Simulation summary

1. Zn3TeS2 (Fdd2, orthorhombic): derived from AMSET without the carriers' screening of phonons (r2SCAN's bands fitted to HSE06's, with spin-orbit coupling), and from the phonons' Boltzmann equation (r2SCAN+rVV10) ZT_max (n-type, T = 600 K, κph scaled from 300 K) 0.050
2. LiBiPd2O4 (P4/nmm): AMSET without the carriers' screening of phonons (r2SCAN's bands fitted to HSE06's, with spin-orbit coupling) fraction of electron scattering due to polar phonons in the pure crystal at 900 K 98 %, n-type power factor anisotropy at 900 K (AMSET, best-axis peak over worst-axis value at the same doping) 1.2, AMSET power factor at 900 K and optimal electron doping along the most favourable axis 10.5 μW/(cm K²), electrical conductivity σ calculated with AMSET for 10¹⁹ cm⁻³ electron doping at 900 K 17 S/cm, AMSET-calculated mobility at 900 K for an electron concentration of 10¹⁹ cm⁻³ 10 cm2/V·s
3. Ni3Mo4 (P6/mmm, hexagonal): r²SCAN degree of current spin polarization (negative when minority-spin dominated) -6 %, ħω_p (minimum over directions) 4.43 eV, intraband plasma frequency maximised over crystal directions 5.61 eV, resistivity × mean free path (ρλ) 8.9 10⁻¹⁶ Ω m², minimum ρλ over the transport axes 7.3 10⁻¹⁶ Ω m², resistivity times electron mean free path along the axis where the product is largest 9.9 10⁻¹⁶ Ω m²
4. ZnMgS2 (Pna21, orthorhombic), temperature: 300: Boltzmann equation in r2SCAN+rVV10 isotropically averaged lattice contribution to the thermal conductivity at 300 K (vdW-corrected r2SCAN) 12.81 W/(m·K), minimum principal component of κph(300 K) from the BTE at the r²SCAN level 12.30 W/(m·K), κph anisotropy ratio (max/min, 300 K, r2SCAN-BTE) 1.10, mean relative phonon linewidth at 300 K (BTE, r2SCAN) 1.10 %, Wigner coherence term as a fraction of the total lattice thermal conductivity at 300 K (r2SCAN, Boltzmann transport) 1.52 %
5. perovskite RuCaO3: r2SCAN, from the optical spectrum Drude plasma energy ħω_p 2.51 eV
6. ZrY2O5 (Pnma, orthorhombic): HSE06 computed band gap Eg 4.71 eV
7. Ge2As2Te5 (P-3m1, trigonal), (0001)-oriented surface: r2SCAN+D4 surface energy per unit area 0.13 J/m2
8. Nb2CaO4 (Pbcm, orthorhombic): HSE06 computed band gap Eg 2.14 eV
9. In2ZnTeS3 (P2/m, monoclinic): r2SCAN+rVV10 V/N 25.4 Å³/atom
10. CdRbGeAs2 (P-1, triclinic): r2SCAN+rVV10 with the gap of HSE06, with independent particles max. principal optical refractive index extrapolated to zero photon energy 3.16, WDD single-effective-oscillator energy Eo 3.7 eV
11. LiNb2O5 (P21/c): r2SCANh computed Eg^dir 1.05 eV, computed band gap with SOC 1.01 eV, density 4.88 g/cm^3, energy above the lowest-energy combination of other phases 102 meV/atom
12. Pr2Ni3Ge5 (Ibam), (101) surface, no spin: r²SCAN workfunction 3.91 eV
13. spinel Ga2ZnO4 (Fd-3m, cubic), (310)-oriented surface: r²SCAN (remark: may be polar) surface energy per unit area 1.60 J/m2
14. Lu4B3C4 (C2/m): r²SCAN plasma frequency anisotropy ωp,mid/ωp,max along the principal axes 0.90, total solar absorptance of a smooth, flat surface 59 %, luminous transmittance in daylight (200 nm film) 0.00 %, −ε1/ε2 at 555 nm 0.00, R at 555 nm 32 %, difference in reflectivity between polarization directions at a wavelength of 555 nm 13 points
15. MnPd3Ge2 (Pnma), (111) surface: r²SCAN workfunction 4.43 eV
16. Ho3GeSe2 (Immm, orthorhombic): anisotropic Eliashberg theory in r2SCAN r2SCAN superconducting critical temperature from the anisotropic Eliashberg equations with any spin–orbit coupling (SOC) correction applied 0.0 K
17. CePbBa2O6 (R-3, rhombohedral): HSE06 computed band gap Eg 3.76 eV
18. Li2EuSiTe4 (I-42m): r²SCAN shear modulus 15 GPa, elastic modulus (E) 39 GPa
19. SrSiO3 (R-3m), temperature: 300, mass of: Sr, mass: 226.0: Boltzmann equation in r2SCAN, with Sr's mass set to 226 average lattice thermal conductivity at 300 K (BTE, r2SCAN) with the atomic mass of one element changed 7.28 W/(m·K), r2SCAN Boltzmann-transport lattice thermal conductivity κl along the best-conducting direction at 300 K after mass substitution on one element 8.76 W/(m·K), smallest principal component of the lattice thermal conductivity tensor at 300 K from the Boltzmann transport equation with r²SCAN and a modified mass for one element 6.53 W/(m·K), ratio of maximum to minimum directional lattice thermal conductivity at 300 K from the Boltzmann transport equation with r2SCAN and an altered atomic mass for one element 1.34, mean phonon thermal conductivity of the isotopically pure crystal at 300 K from the Boltzmann transport equation in r2SCAN, with the mass of one element altered 7.32 W/(m·K), r²SCAN BTE mode-averaged phonon linewidth normalized by frequency at 300 K with mass substitution on one element 1.81 %
20. Ni3Sn-type InSc3: r2SCAN+rVV10 maximum atomic magnetic moment μ_max 0.46 μB, saturation magnetization 0.24 T, magnitude of the spin polarisation P at the Fermi energy 79 %, energy of the lowest non-ferromagnetic order relative to the ferromagnetic state 12 meV per magnetic atom; vs experiment: ordered moment = 0.066 μB (for Sc, magnetisation), saturation moment per atom = 0.038 μB (approximate)
21. Mg5SeS4 (I4/mmm, tetragonal), (112)-oriented surface: r²SCAN surface energy per unit area 0.52 J/m2
22. Li2Si2O5 (Ccc2, orthorhombic), temperature: 300, carriers: electrons, doping: 19: r²SCAN n-type power factor anisotropy at 300 K (AMSET, best-axis peak over worst-axis value at the same doping) 1.1, ZT at optimal n-type doping (T = 300 K, assumed κL) 0.09, electron deformation potential 2.0 eV, ε_inf specified in the AMSET settings 2.4, relative permittivity εr (static, AMSET input) 4.9, effective polar optical phonon energy ħω_po 85 meV
23. SnGa2Te (I-42d, tetragonal): r²SCAN bulk modulus 44 GPa
24. 1T-MoS2 (P-3m1, trigonal), (0001)-oriented surface: r2SCAN+rVV10 workfunction 5.32 eV; vs experiment: MoS2 (P63/mmc): work function = 4.6 eV (bare flake, before TiO2 deposition, UPS)